Simulation summary

We ran PBEsol on Ta5B6 (space group Cmmm) and found that its volume is 10.5 Å3/atom. When it is measured, the volume is 10.61 Å³/atom (diffraction). When ZnGeAsP (space group I212121) is calculated with r2SCAN, the volume is 21.2 Å3/atom. We ran r2SCAN+rVV10 on In15IrSe16S8 (space group Cm) and found that its volume is 32.4 Å3/atom. We ran r2SCAN on TlGaSe2 (space group I4/mcm) and found that its volume is 26.7 Å3/atom. As measured, TlGaSe2 (I4/mcm) has a volume of 26.01 Å³/atom (diffraction). When La3CuSiSe7 (space group P63) is calculated with r2SCAN, the volume is 25.7 Å3/atom. When scheelite-type SmVO4 is calculated with HSE06, the volume is 12.4 Å3/atom. Experiment gives SmVO4 (I41/amd) a volume of 13.89 Å³/atom (diffraction). We ran r2SCANh on Hf8Si(CN2)3N10 (space group P-3m1) and found that its volume is 12.6 Å3/atom. When RhPt2 (space group Immm) (non-spin-polarized) is calculated with r2SCAN, the volume is 14.8 Å3/atom. When BiInSe3 (space group R3m) is calculated with r2SCAN+rVV10, the volume is 27.2 Å3/atom. When Ag8BiCd16Al7S32 (space group I-42m) is calculated with r2SCANh, the volume is 23.6 Å3/atom. We ran HSE06 on ZrWO5 (space group C2/c) and found that its volume is 17.6 Å3/atom. We ran r2SCAN+rVV10 on HgZn3Se4 (space group P-43m) and found that its volume is 23.9 Å3/atom. We ran r2SCAN+rVV10 on Pb3As2Te2S4 (space group R-3m) and found that its volume is 25.9 Å3/atom. When Mn3As2 (space group C2/m) is calculated with r2SCAN, the volume is 17.1 Å3/atom. We ran r2SCAN on Na2TiOS2 (space group P21/c) and found that its volume is 20.4 Å3/atom. When BaSe2 (space group C2/c) is calculated with r2SCAN+rVV10, the volume is 33.0 Å3/atom. Experiment gives it a volume of 33.10 Å³/atom (diffraction). We ran r2SCAN on Y8VNi7Bi8 (space group F-43m) and found that its volume is 22.9 Å3/atom. We ran r2SCAN on Zr7N8 (space group P-1) and found that its volume is 12.7 Å3/atom. We ran r2SCAN+rVV10 on Bi2Fe4O9 (space group Pbam) and found that its volume is 13.3 Å3/atom. Experimentally, it has a volume of 13.34 Å³/atom (diffraction). We ran r2SCAN+rVV10 on Ni3TeSe (space group P21/m) and found that its volume is 15.7 Å3/atom. We ran r2SCAN on Gd7YMo12O48 (space group Cm) and found that its volume is 17.3 Å3/atom. We ran HSE06+D3 on enargite-type Cu3SbS4 and found that its volume is 18.8 Å3/atom. Experiment gives Cu3SbS4 (I-42m) a volume of 19.49 Å³/atom (diffraction). When Bi3InS6 (space group R3m) is calculated with HSE06+D3, the volume is 23.8 Å3/atom. When monoclinic GeAs (space group C2/m) is calculated with rev-vdW-DF2, the volume is 23.7 Å3/atom. When Sr2GeO4 (space group I4/mmm) (no spin) is calculated with r2SCAN, the volume is 13.0 Å3/atom. We ran r2SCAN on Ag2ZnSnS4 (space group I-42m) and found that its volume is 22.9 Å3/atom. When Ca3VN3 (space group Cmcm) is calculated with r2SCAN+rVV10, the volume is 15.7 Å3/atom. Experimentally, Ca3VN3 (Cmcm) has a volume of 16.02 Å³/atom (diffraction). When Pd6S (space group P-31c) is calculated with r2SCAN, the volume is 15.3 Å3/atom. When Ca7Ni12MnO32 (space group Cm) is calculated with r2SCAN+U, the volume is 10.9 Å3/atom. When NiCuSb2 (space group P-3m1) is calculated with r2SCAN, the volume is 18.3 Å3/atom. In the lab, it shows a volume of 18.26 Å³/atom (diffraction). When GeSiS4 (space group P21/c) is calculated with r2SCAN+rVV10, the volume is 24.2 Å3/atom. We ran r2SCAN+rVV10 on Ac4InTe3 (space group Pm-3m) and found that its volume is 37.9 Å3/atom.